{"formula": "Ga5AlN6", "sg": "P3m1", "case": "+2.4% biaxial strain in the (0001) plane", "xc": "PET-OMAD-S (machine-learned potential)", "average volume per atom [Å3/atom]": 12}
{"formula": "monoclinic Co3GeIrSi3", "sg": "#6", "xc": "SevenNet-0 (machine-learned potential)", "average volume per atom [Å3/atom]": 13}
{"formula": "w-boron nitride", "sg": "#186", "xc": "PW91", "average volume per atom [Å3/atom]": 6, "observed": "BN (F-43m): volume 5.91 Å³/atom (diffraction)"}
{"formula": "trigonal Ag4Li2O3", "sg": "#164", "case": "at 4 GPa", "xc": "SevenNet-0 (machine-learned potential)", "average volume per atom [Å3/atom]": 13}
{"formula": "rhombohedral As3Bi2Ga3In2", "sg": "#160", "xc": "PBE+D3(BJ)", "average volume per atom [Å3/atom]": 29}
{"formula": "trigonal As5In6Sb", "sg": "#156", "xc": "GFN1-xTB (tight binding)", "average volume per atom [Å3/atom]": 29}
{"formula": "monoclinic Cd2S7SeZn6", "sg": "#8", "case": "biaxially strained by +1.5% in the (010) plane", "xc": "Stillinger-Weber (force field)", "average volume per atom [Å3/atom]": 22}
{"formula": "orthorhombic Hf2N5Ti2Zr", "sg": "#44", "xc": "PBE", "average volume per atom [Å3/atom]": 11}
{"formula": "tetragonal hafnium(IV) oxide", "sg": "#137", "case": "biaxially strained by -3% in the (001) plane", "xc": "rSCAN", "average volume per atom [Å3/atom]": 10, "observed": "unstrained HfO2 (P21/c): volume 11.53 Å³/atom (diffraction)"}
{"formula": "MgPbZn3S5", "sg": "R3m", "xc": "LDA", "average volume per atom [Å3/atom]": 22}
{"formula": "orthorhombic AlGa3P4", "sg": "#38", "case": "biaxially strained by -2% in the (001) plane", "xc": "PET-OMAD-S (machine-learned potential)", "average volume per atom [Å3/atom]": 20}
{"formula": "rhombohedral CGe3PbSi3", "sg": "#160", "xc": "PET-OMat-S (machine-learned potential)", "average volume per atom [Å3/atom]": 21}
{"formula": "tetragonal Al3CuPt", "sg": "#107", "xc": "PBE", "average volume per atom [Å3/atom]": 15}
{"formula": "monoclinic Mn4O8Zn", "sg": "#12", "case": "biaxially strained by +2.4% in the (001) plane", "xc": "CHGNet 0.3.0 (machine-learned potential)", "average volume per atom [Å3/atom]": 12}
{"formula": "monoclinic LuO3Y", "sg": "#11", "xc": "r2SCAN", "average volume per atom [Å3/atom]": 13}
{"formula": "hexagonal B5N6Sc", "sg": "#187", "xc": "PBE+D3(BJ)", "average volume per atom [Å3/atom]": 10}
{"formula": "tetragonal GeO8SiZr2", "sg": "#82", "case": "under uniaxial strain of -1.2% in the [110] direction", "xc": "rigid-ion Morse (force field)", "average volume per atom [Å3/atom]": 10}
{"formula": "bct elemental silicon", "sg": "#139", "xc": "PBEsol", "average volume per atom [Å3/atom]": 21, "observed": "Si (Fd-3m): volume 20.02 Å³/atom (300 K, diffraction)"}
{"formula": "tetragonal Br4Cu2Hg", "sg": "#121", "xc": "PBEsol", "average volume per atom [Å3/atom]": 27}
{"formula": "Nb2Cr2CN", "sg": "P4mm", "case": "-1.5% biaxial strain in the (001) plane", "xc": "r2SCAN", "average volume per atom [Å3/atom]": 11}
{"formula": "orthorhombic Co5FePt6", "sg": "#65", "xc": "PBE", "average volume per atom [Å3/atom]": 14}
{"formula": "rhombohedral InN4ScY2", "sg": "#160", "case": "biaxially strained by -1.2% in the (0001) plane", "xc": "PBE", "average volume per atom [Å3/atom]": 13}
{"formula": "orthorhombic Mo3S8W", "sg": "#44", "xc": "PBE+D3(BJ)", "average volume per atom [Å3/atom]": 17}
{"formula": "hexagonal SSeW", "sg": "#187", "case": "P-6m2-ordered, unlike-pair fraction 35%", "xc": "GFN1-xTB (tight binding)", "average volume per atom [Å3/atom]": 18}
{"formula": "rhombohedral CrMnO6Ti2", "sg": "#146", "xc": "PBEsol", "average volume per atom [Å3/atom]": 10}
{"formula": "NaV2O5", "sg": "Pmmn", "xc": "r2SCAN", "average volume per atom [Å3/atom]": 12, "observed": "volume 12.25 Å³/atom (295 K, diffraction)"}
{"formula": "hexagonal C3NNb4", "sg": "#187", "xc": "PBE", "average volume per atom [Å3/atom]": 11}
{"formula": "rhombohedral HfO10Zr4", "sg": "#166", "case": "at 6 GPa", "xc": "PBE", "average volume per atom [Å3/atom]": 11}
{"formula": "C15 Co2Ta", "sg": "#227", "case": "under uniaxial strain of +2.4% in the [001] direction", "xc": "EAM (force field)", "average volume per atom [Å3/atom]": 13, "observed": "unstrained Co2Ta (Fd-3m): volume 12.59 Å³/atom (diffraction)"}
{"formula": "SiC", "sg": "I-4m2", "case": "+2% biaxial strain in the (001) plane", "xc": "PBEsol", "average volume per atom [Å3/atom]": 11, "observed": "unstrained SiC (R3m): volume 10.36 Å³/atom (diffraction)"}
{"formula": "hexagonal B4MoW", "sg": "#187", "xc": "PBEsol", "average volume per atom [Å3/atom]": 9}
{"formula": "rhombohedral copper antimony ditelluride", "sg": "#166", "xc": "PBEsol", "average volume per atom [Å3/atom]": 25}